Simulation summary

We ran PBEsol on ZB InP and found that its bulk modulus B is 67 GPa. When it is measured, the bulk modulus is 71 GPa (from measured elastic constants).
We ran PET-OMAD-S (machine-learned potential) on ordered Ge$_{0.5}$Si$_{0.5}$O$_{2}$ in I$\bar{4}$ and found that its bulk modulus B is 26 GPa.
When 2H-SnS2 in P-3m1 (-1.5% uniaxial strain along [1-100]) is calculated with PBE+D3(BJ), the bulk modulus B is 37 GPa. In experiments on unstrained SnS2 (P-3m1), the bulk modulus is 27.9 GPa.
We ran PBEsol on Ba$_{2}$NH in R$\bar{3}$m and found that its bulk modulus B is 37 GPa.
We ran PBEsol on Na$_{2}$Te in Fm$\bar{3}$m and found that its bulk modulus B is 20 GPa.
When ordered YSe$_{0.75}$S$_{0.25}$ in Pm$\bar{3}$m is calculated with LDA, the bulk modulus B is 97 GPa.
When ordered Si$_{0.5}$Ge$_{0.5}$ in P$\bar{6}$m2 (+3.6% biaxial strain in the (0001) plane) is calculated with PBEsol, the bulk modulus B is 61 GPa.
When L12 TaIr$_{3}$ is calculated with PBEsol, the bulk modulus B is 359 GPa.